{"compound": "TaY2NO8", "space_group": "No. 8", "method": "GGA-PBE", "energy of formation [eV/atom]": -2.13}
{"compound": "SbBr4", "space_group": "No. 65", "method": "vdW-DF", "remark": "doubtful", "density of states within about 0.4 eV of the Fermi level [states/eV per atom]": 0.493}
{"compound": "Ir7PtGe7Si", "space_group": "No. 8", "system": "at the lattice parameters of PtNi7Ge7Si", "method": "GGA-PBE", "calculated band gap [eV]": 0.00}
{"compound": "ordered Na0.8Li0.2Br", "space_group": "No. 139", "system": "uniaxial strain ε = +0.5% along [001]", "method": "GGA-PBE", "mean transverse strain [%]": -0.111}
{"compound": "TaW2N3", "space_group": "R32", "method": "TPSS", "density of states within about 0.2 eV of the Fermi level [states/eV per atom]": 0.461}
{"compound": "In8Te2Se3S3", "space_group": "No. 156", "method": "optB88-vdW", "calculated band gap [eV]": 0.20}
{"compound": "Ge3HfF10", "space_group": "No. 47", "method": "SevenNet-0 (machine-learned potential)", "remark": "without LO-TO splitting", "top optical phonon [cm-1]": 511}
{"compound": "Ti3Hg", "space_group": "No. 221", "method": "LDA", "volume [Å³/atom]": 16.4, "experimental value": "volume 18.07 Å³/atom (diffraction)"}
{"compound": "Cu6AgCo", "space_group": "No. 123", "system": "-3% biaxial (001) strain at constant perpendicular cell length", "method": "GGA-PBE", "calculated band gap [eV]": 0.00}
{"compound": "TaZrN2", "space_group": "P-6", "method": "GGA-PBEsol", "density of states within about 0.4 eV of the Fermi level [states/eV per atom]": 0.359}
{"compound": "MoSeTe", "space_group": "No. 187", "method": "optB88-vdW", "calculated band gap [eV]": 0.34}
{"compound": "cubic BAs", "space_group": "No. 216", "system": "+1% biaxial (001) strain at constant perpendicular cell length", "method": "SevenNet-l3i5 (machine-learned potential)", "energy relative to the unstrained cell [meV/atom]": 2.440, "mean in-plane stress, positive in tension [GPa]": 2.754}